Simulation summary

[r²SCAN] corundum V2O3 (R-3c), +2% biaxial strain in the (11-20) plane, other dimensions held (remark: doubtful): lowest optical phonon frequency at Γ (imaginary shown as negative) = -272.4 cm-1
[LDA] NbNaK₂Se₄ (I-42m): formation energy from the elements = -1.04 eV per atom
[TM] CdRbP (P4/nmm): directionally averaged hole effective mass (harmonic mean) = 0.500 m_e
[HSE] AlSr₂O₃H (I4mm), at 3 GPa: calculated bandgap energy = 5.29 eV
[PET-OMat-S (machine-learned potential)] PbGe₄SiN₈ (R3m): formation energy from the elements = 0.18 eV per atom
[MACE-MPA-0 (machine-learned potential)] Cu₂SrSiSe₄ (I-42m): Hill shear modulus = 13.81 GPa, modulus of elasticity (Hill average) = 37.60 GPa, elastic stiffness constant C11 = 85.10 GPa, elastic stiffness constant C12 = 58.91 GPa, elastic stiffness constant C13 = 40.03 GPa, elastic stiffness constant C33 = 37.01 GPa
[HSE] ordered W₀.₄Mo₀.₆C (P-6m2): calculated bandgap energy = 0.00 eV
[r2SCAN+rVV10] W₃Se₄Te₂ (P-3m1): calculated bandgap energy = 0.00 eV
[PBEsol+SOC] NiCrSe₂ (P-31m) (remark: not the ground state): D(E) averaged from about 0.4 eV below to about 0.4 eV above EF = 0.716 states/eV per atom, maximum spin magnetic moment on a single atom = 2.950 μB, maximum on-site orbital magnetic moment (absolute value) = 0.016 μB
[optB88-vdW] AlGa₂As₃ (Cmc2₁) (remark: doubtful: it includes the strain energy of another functional's geometry): formation energy from the elements = -0.40 eV per atom
[r²SCAN] CuAgCoBr4 (I-4): lowest optical phonon frequency at Γ (imaginary shown as negative) = 35.27 cm-1
[r²SCAN] In₃Hg₃As₂PSe₃ (Cm): formation energy from the elements = -0.34 eV per atom
[r2SCANh] Se (R-3): calculated Eg (direct) = 2.006 eV; vs experiment: Se (P3221): smallest direct gap 1.95 eV (at an unstated temperature)
[HSE] InWN3 (P21/m): calculated bandgap energy = 2.05 eV
[HSE] ilmenite-type NbLiO₃, +1.5% shear strain between [1-100] and [11-20] (remark: without LO-TO splitting): ω_max(Γ) = 810 cm-1; vs experiment: unstrained NbLiO3 (R-3): highest zone-centre phonon 738 cm⁻¹ (powder, Raman scattering)
[HSE] Cu₄Ti₃ (I4/mmm): magnetic moment per atom = 0.09 μ_B/atom
[GGA-PBEsol] InK₂F₅ (P4/mmm) (remark: without LO-TO splitting): ω_max(Γ) = 557 cm-1
[GGA-PBEsol] Li₂CsSbBr₆ (R-3) (remark: without LO-TO splitting): ω_max(Γ) = 267 cm-1
[LDA] Pt₉TiHf₂ (P-3m1), -2.25% biaxial strain in the (0001) plane, other dimensions held: calculated bandgap energy = 0.00 eV
[TASK] Sc₂Se₃ (Pnma): directionally averaged hole effective mass (harmonic mean) = 0.549 m_e
[rev-vdW-DF2] BiSbTe5 (Cm): mixing energy relative to Sb₂Te₅ and Bi₂Te₅ in the C2/m structure = 1.292 meV atom⁻¹
[PET-OMat-S (machine-learned potential)] ordered NaIn₀.₅Ga₀.₅H₂ (Amm2) (remark: without LO-TO splitting): ω_max(Γ) = 1593 cm-1
[r²SCAN] Ga₃Ni₂Co (P4/mmm), at 2 GPa: D(E) averaged from about 0.2 eV below to about 0.2 eV above EF = 0.475 states/eV per atom
[PET-OMAD-S (machine-learned potential)] Ga₂AgZr (P4/mmm), +3% biaxial strain in the (001) plane: energy difference ΔE with respect to the unstrained lattice = 10.55 meV atom⁻¹, average in-plane stress (σxx + σyy)/2 (tensile > 0) = 3.158 GPa